DFT results

- hexagonal-diamond germanium (P63/mmc), shear strain of +4.5% between the [0001] and [11-20] directions: Tersoff (force field) (remark: without LO-TO splitting) maximum zone-center phonon frequency (no LO-TO splitting) 339 cm⁻¹; vs experimental value: unstrained Ge (4-layer polytype, P63/mmc): highest zone-centre phonon 299 cm⁻¹ (powder, Raman)
- MgScAg4 (F-43m): HSE06 computed energy band gap 0.00 eV
- Ca3Cu2 (P-3m1): GGA-PBEsol wavenumber of the lowest-lying optical phonon at the Brillouin zone centre (negative if imaginary) 79.96 cm⁻¹
- BaCF (C2/m): WC computed direct band gap 3.351 eV